First-principles data

Q: What does PET-MAD-S 1.6 (machine-learned potential) give for CaAuSi3 (space group I4mm)?
A: The elastic stiffness c44 is 42.88 GPa, the Voigt-Reuss-Hill Poisson ratio ν_VRH is 0.346, the aggregate compressional wave velocity VP is 4.764 km s⁻¹, the transverse sound velocity vt of the polycrystalline aggregate is 2.312 km s⁻¹ and the θD from elastic constants is 292.7 K.

Q: What does PBEsol+D3 give for RbInO2 (space group R-3m) (remark: without LO-TO splitting)?
A: The highest phonon wavenumber at q = 0 (without LO–TO splitting) is 472 cm⁻¹.

Q: What does r²SCAN+D3(BJ) give for trigonal Se (space group P3121) (-1% biaxial strain in the (0001) plane)?
A: The elastic strain energy is 0.464 meV atom⁻¹ and the direction-averaged in-plane stress σip (positive for tension) is -0.207 GPa.

Q: What does HISS give for Ge3C (space group R-3m) (+0.8% biaxial strain in the (0001) plane)?
A: The calculated electronic band gap is 0.0 eV.

Task: estimate the r²SCAN+rVV10 result for ThCr2Si2-type LaCo2Si2.
Answer: calculated electronic band gap 0.0 eV

Task: estimate the HSE result for BaAu2P2 (space group P21/m).
Answer: calculated electronic band gap 0.0 eV

Task: estimate the r²SCAN+D3(BJ)-ATM result for TeSeO6 (space group R-3) (+2.4% uniaxial strain along [0001]).
Answer: εs 17

Q: What does rev-vdW-DF2 give for CoPt2Ni2 (space group I4mm)?
A: The near-Fermi-level density of states (DOS, window half-width ≈ 0.2 eV) is 1.377 states/eV per atom, the spin polarization P close to the Fermi level is -56.67 % and the largest single-site spin moment (m_max) is 1.792 Bohr magnetons.

Task: estimate the HSEsol result for Fe2RuIn3 (space group P4/mmm) (remark: doubtful: the cell isn't fully relaxed).
Answer: near-Fermi-level density of states (DOS, window half-width ≈ 0.2 eV) 0.338 states/eV per atom, spin polarization P close to the Fermi level -41.18 % and largest single-site spin moment (m_max) 3.008 Bohr magnetons

Task: estimate the GGA-PBEsol result for CoPdCu2N (space group P4/mmm) (-4.5% biaxial strain in the (001) plane).
Answer: frequency of the lowest Γ-point optical mode (negative values denote imaginary frequencies) 136.0 cm⁻¹

Task: estimate the PET-OMat-S (machine-learned potential) result for Ta2NbTi3C3 (space group P3m1) (remark: without LO-TO splitting).
Answer: highest phonon wavenumber at q = 0 (without LO–TO splitting) 613 cm⁻¹

Task: estimate the r²SCAN result for Cs2PbCl2At2 (space group I4/mmm) (-1% uniaxial strain along [110]).
Answer: atomic volume 45 Å3/atom

Task: estimate the DFT-LDA result for GaSbNP (space group P3m1).
Answer: formation energy from the elements 0.1 eV per atom

Task: estimate the HSEsol result for Zr2NiAl8 (space group P4/mmm).
Answer: near-Fermi-level density of states (DOS, window half-width ≈ 0.4 eV) 0.307 states/eV per atom

Q: What does r²SCAN give for Sn2Si5Ge (space group Pm)?
A: The formation energy from the elements is 0.1 eV per atom.

Task: estimate the HSE result for rock-salt TaC (space group Fm-3m) (+0.8% biaxial strain in the (110) plane).
Answer: atomic volume 11 Å3/atom
As measured, unstrained TaC (Fm-3m) has a volume of 11.04 Å³/atom (diffraction).